PBEsol predicts that Mn5Fe2Ni3 (P4/mmm) has a lattice constant a of 2.846 Å, a lattice constant c of 13.98 Å, a density of 8.248 g/cm³ and a mean distance to the nearest neighbour of 2.442 Å.
r²SCAN+D3(BJ) gives C6H4S4 (P21/c) (at 3 GPa) a volume of 11.7 Å³ per atom. Experiment gives C6H4S4 (P21/c) at ambient pressure a volume of 13.96 Å³/atom (150 K, diffraction).
EAM (force field) predicts that Pt2Cu3Al5 (P4/mmm) (+1.2% uniaxial strain along [110]) (remark: doubtful: it relaxed to a cell whose proportions differ from the given one's by over 8%) has an energy relative to the unstrained cell of 0.667 meV/atom and a uniaxial stress, positive in tension of 1.245 GPa.
r²SCAN+SOC predicts that Nb2Mo5 (I4/mmm) has a calculated band gap of 0.00 eV.